Computed values

disilicon carbide (P3m1), under 4 GPa / PBEsol / average DOS within approximately ±0.4 eV of the Fermi level: 0.151 states/eV per atom
In2AlAsSb2 (Imm2), +1.2% biaxial strain in the (100) plane / LDA / E_strain: 2.240 meV/atom / avg. in-plane stress (+ = tension): 1.160 GPa
Ca2PH (P3m1), lattice parameters set to Sr2PH values / PBEsol / mean nearest-neighbor separation: 2.664 Å / avg. 1NN shell distance (Ca site): 2.896 Å
Co3MgO4 (P2/m) / PBEsol / min. Mg–1NN distance: 2.077 Å / maximum distance from Mg to its first-shell neighbors: 2.084 Å
CsCl-type caesium auride / PBEsol / calculated energy gap: 1.0 eV [lab value: optical gap 2.6 eV (CsCl type, 298 K)]
hafnium(IV) chloride (P2/c), under uniaxial strain of -3% in the [001] direction, other dimensions fixed / GLLB-SC / calculated energy gap: 6.3 eV
GaInSc2Se6 (P-6m2) / PBEsol / atomic volume: 25 Å3/atom
GaBSb2 (R3m) / PBEsol (remark: without LO-TO splitting) / highest optical phonon frequency at Γ: 549 cm^-1
AlAuTeSe (Pmm2), under 6 GPa / PBE+D3(BJ) / ΔV/V0: -11.00 %
Mg4Se3Te (P3m1) / GW (G₀W₀@PBEsol) / calculated direct gap Eg,dir: 2.910 eV
CuPtV2Sc2 (P4/mmm), under 8 GPa / PBEsol / length of lattice vector a: 3.007 Å / cell parameter along the c axis: 10.02 Å / ρ_calc: 8.260 g/cm3 / mean nearest-neighbor separation: 2.665 Å / min. Cu–1NN distance: 2.726 Å / maximum distance from Cu to its first-shell neighbors: 3.007 Å
In2Al4As4BiP (P3m1), under 1.5 GPa / r2SCAN / atomic volume: 25 Å3/atom
BiCaI (Fmmm) / PET-OMat-S (machine-learned potential) / atomic volume: 35 Å3/atom
Mo4SSe7 (Cm), (100) plane strained biaxially by +1.6% / PBE+D3(BJ) / hole effective mass (harmonic mean over directions): 0.803 mₑ / E_strain: 6.538 meV/atom / avg. in-plane stress (+ = tension): 3.433 GPa
Al7Ag4Co (P2/m), under 4 GPa / r2SCAN / average DOS within approximately ±0.4 eV of the Fermi level: 0.347 states/eV per atom
AlGa2InP4 (Pm), uniaxial strain ε = -1% along [001] / GFN1-xTB (tight binding) / E_strain: 0.675 meV/atom / stress along the uniaxial loading direction (positive for tension): -0.958 GPa
HfTiNbN3 (Imm2) / SCAN / average DOS within approximately ±0.2 eV of the Fermi level: 0.338 states/eV per atom
Ni7Ti4Ge6 (Im-3m) / PBEsol / atomic volume: 13 Å3/atom
willemite-II trisilicon tetranitride (I-43d) / LDA / atomic volume: 9 Å3/atom [lab value: Si3N4 (P63/m): volume 10.39 Å³/atom (150 K, diffraction)]
barium monoselenide (Fm-3m), lattice parameters set to BaTe values / LDA / Hill-averaged shear modulus GH: 17.66 GPa / VRH-averaged elastic modulus E: 41.26 GPa / C11: 45.29 GPa / C12: 8.44 GPa / C44: 17.17 GPa
Fe2Co (Cmmm) / LDA / ρ_calc: 8.927 g/cm3 / mean nearest-neighbor separation: 2.393 Å / length of lattice vector a: 3.917 Å / length of lattice vector b: 11.77 Å / cell parameter along the c axis: 2.755 Å / avg. 1NN shell distance (Fe site): 2.529 Å
SnPbSeTe (P4/mmm) / PET-OMAD-S (machine-learned potential) / lowest zone-centre optic mode frequency (negative when imaginary): -78.39 cm^-1
FeCo (R-3m) / PET-OMat-S (machine-learned potential) / E_f: 0.1 eV/atom
TiZrMn2O6 (R3), under biaxial strain of +3.6% in the (0001) plane, other dimensions fixed / LDA+U (remark: not the ground state) / net magnetization: 1.0 Bohr magnetons per atom
W3Ge2Si4 (Fmm2) / MACE-MPA-0 (machine-learned potential) / E_f: -0.2 eV/atom
MoTi2Hf3N6 (Pm), (010) plane strained biaxially by -2.4% / LDA / calculated energy gap: 0.0 eV
Mo4S3Se5 (Pm) / PBE+D3(BJ) / min. S–1NN distance: 2.396 Å / maximum distance from S to its first-shell neighbors: 2.404 Å
elemental phosphorus, atomically thin sheet / LDA / average in-plane Young's modulus of the sheet: 57.52 N/m
Mo2W3Si10 (C2/m) / SevenNet-0 (machine-learned potential) / lowest zone-centre optic mode frequency (negative when imaginary): 66.28 cm^-1
NaMgAlO3 (C2/c) / PBEsol / calculated energy gap: 2.5 eV
ZrWO5 (I4mm) / LDA / electron effective mass: 0.41 mₑ
CoCu2Al (R3m) / MACE-MPA-0 (machine-learned potential) / C44: 50.93 GPa / Hill-averaged Poisson ratio: 0.326 / vL (polycrystal): 5.271 km s⁻¹ / isotropic aggregate VS: 2.679 km s⁻¹ / Debye characteristic temperature from elastic data: 388.6 K